| crystal | symmetry | case | method | remark | calculated band gap [eV] | lab value |
|---|---|---|---|---|---|---|
| monoclinic MgZn2O3 | Cm | Cm configuration, 44% heteroatomic pairs | DFT-PBEsol | - | 1.22 | MgZn2O3 (alloy, P63mc): band gap 3.99 eV (film, optical transmission) |
| TaWN2 | Pmm2 | - | DFT (r2SCAN) | - | 0.00 | - |
| orthorhombic TaOS | Cmmm | at a pressure of 8 GPa | DFT (r2SCAN) | - | 0.00 | - |
| hexagonal Zr6FeTe2 | P-62m | -1.5% strain applied along the [1-100] axis | DFT-PBE | - | 0.00 | - |
| tetragonal NaBaIn2GaP4 | P-42m | ε = -4.5% along [001], all other strain components zero | DFT (r2SCAN) | doubtful: so small a gap may close between the k-points | 0.05 | - |
| hexagonal Na6SbBi | P-6m2 | +1% strain applied along the [0001] axis | revPBE | - | 0.00 | - |
| 4H-cadmium diiodide | - | - | hybrid DFT (HSE06) | - | 3.14 | band gap 3.47 eV (an indirect gap, at an unstated temperature, from the absorption edge) |
| tetragonal Sr2RuNbO6 | P4/mmm | +2% strain applied along the [110] axis | PW91 | - | 0.00 | - |
| GaScN2 | P3m1 | on the lattice of GaAlN2 | DFT-PBE | - | 3.02 | - |
| tetragonal KLaSn2O6 | P4/mmm | - | PBE0 | - | 3.82 | - |
| tetragonal KLaIrO4 | I4mm | - | WC | - | 0.00 | - |
| trigonal Cd2BeSe3 | P3m1 | - | GW (G0W0@LDA) | - | 1.60 | - |
| monoclinic hafnium(IV) oxide | P21/c | - | WC | - | 3.99 | band gap 5.9 eV |
| ilmenite NaSbO3 | R-3 | +0.5% biaxial strain in the (0001) plane | hybrid DFT (HSE06) | - | 4.40 | unstrained NaSbO3 (ilmenite, R-3): band gap 3.6 eV |
| MgCd2ZnS4 | P3m1 | - | GW (G0W0@PBE) | - | 2.65 | - |
| tetragonal In2AlSb3 | I-4m2 | - | DFT (r2SCAN) | - | 0.70 | - |